First-principles data

crystal & space group & measured & theory & mean atomic volume [A^3/atom] \\
\hline
CsTi(SO$_4$)$_2$ & P$\bar{1}$, no. 2 & - & r2SCAN+U & 15.8 \\
Ag$_5$Au$_7$ & C2/m, no. 12 & - & r²SCAN & 17.4 \\
SrAg$_3$Sb$_2$ & C2/m, no. 12 & - & r2SCAN+rVV10 & 24.4 \\
C$_9$H$_{15}$F$_3$O$_3$ & P6$_3$, no. 173 & - & r2SCAN+rVV10 & 8.4 \\
Sr3Rh2O9 & R-3c & - & r²SCAN & 12.8 \\
BiPtF7 & P21/c & - & r²SCAN & 14.8 \\
AgN2HO6 & C2/c & - & r2SCAN+rVV10 & 11.1 \\
Na$_3$TeO$_3$F$_3$ & R3, no. 146 & - & r²SCAN & 13.3 \\
Ca5(PO4)3Cl & P63/m & volume = 12.80 Å³/atom (diffraction) & r²SCAN & 13.0 \\
MnRuRh$_4$ & P4/mmm, no. 123 & - & r²SCAN & 13.6 \\
Ba2Zn3In5 & P-4m2 & - & r²SCAN & 26.7 \\
LaYAuSi$_3$ & Fmmm, no. 69 & - & r²SCAN & 21.2 \\